Simulation summary

Crystal  Symmetry  System  Method  Result  expt.
W4MoC5  Cm  at 20 GPa  r2SCAN  length of lattice vector a 7.488 angstrom; unit-cell parameter b 2.867 angstrom; lattice parameter c 9.759 angstrom; crystallographic density D$_x$ 14.84 g/cm^3; mean distance to the closest neighbouring atom 2.166 angstrom; shortest C–neighbor distance in the first coordination shell 2.161 angstrom  -
orthorhombic Co$_2$Al$_{13}$Cd intermetallic  Amm2  -  PBE  length of lattice vector a 8.550 angstrom; unit-cell parameter b 5.282 angstrom; lattice parameter c 11.73 angstrom; crystallographic density D$_x$ 3.643 g/cm^3; mean distance to the closest neighbouring atom 2.543 angstrom; shortest Co–neighbor distance in the first coordination shell 2.428 angstrom  -
tetragonal ZrWTe$_8$ (zirconium tungsten telluride)  P422  -1% (110) biaxial strain  PBEsol  length of lattice vector a 6.462 angstrom; lattice parameter c 6.813 angstrom; crystallographic density D$_x$ 7.564 g/cm^3; mean distance to the closest neighbouring atom 2.836 angstrom; shortest Zr–neighbor distance in the first coordination shell 2.935 angstrom; distance from Zr to its farthest first-shell neighbor 2.937 angstrom  -
VSnSe4  P2/m  -  rVV10  length of lattice vector a 5.870 angstrom; unit-cell parameter b 3.622 angstrom; lattice parameter c 6.828 angstrom; crystallographic density D$_x$ 5.560 g/cm^3; mean distance to the closest neighbouring atom 2.582 angstrom; ∠(a, c) of the conventional cell 92.59 deg  -
MnSiSb2  P3m1  +3% biaxial strain in the (0001) plane  LDA  length of lattice vector a 4.070 angstrom; lattice parameter c 7.335 angstrom; crystallographic density D$_x$ 5.153 g/cm^3; mean distance to the closest neighbouring atom 2.566 angstrom; shortest Mn–neighbor distance in the first coordination shell 2.556 angstrom; distance from Mn to its farthest first-shell neighbor 2.564 angstrom  -
L10 CoPt  P4/mmm  spins ferromagnetic  PBEsol  length of lattice vector a 2.654 angstrom; lattice parameter c 3.665 angstrom; crystallographic density D$_x$ 16.34 g/cm^3; mean distance to the closest neighbouring atom 2.623 angstrom  CoPt (P4/mmm): a = 2.691, c = 3.684 Å (diffraction); CoPt (phase not stated): density = 15.74 g/cm³ (annealed, partially ordered)
tetragonal Sr$_3$AlNbO$_7$ (strontium aluminum niobium oxide)  I4mm  -  PBEsol  length of lattice vector a 3.898 angstrom; lattice parameter c 20.54 angstrom; crystallographic density D$_x$ 5.266 g/cm^3; mean distance to the closest neighbouring atom 2.072 angstrom  -
orthorhombic Ru$_4$IrCu$_3$Al$_6$ intermetallic  Amm2  -  r2SCAN  length of lattice vector a 3.014 angstrom; unit-cell parameter b 4.124 angstrom; lattice parameter c 29.57 angstrom; crystallographic density D$_x$ 8.574 g/cm^3; mean distance to the closest neighbouring atom 2.524 angstrom; shortest Al–neighbor distance in the first coordination shell 2.443 angstrom  -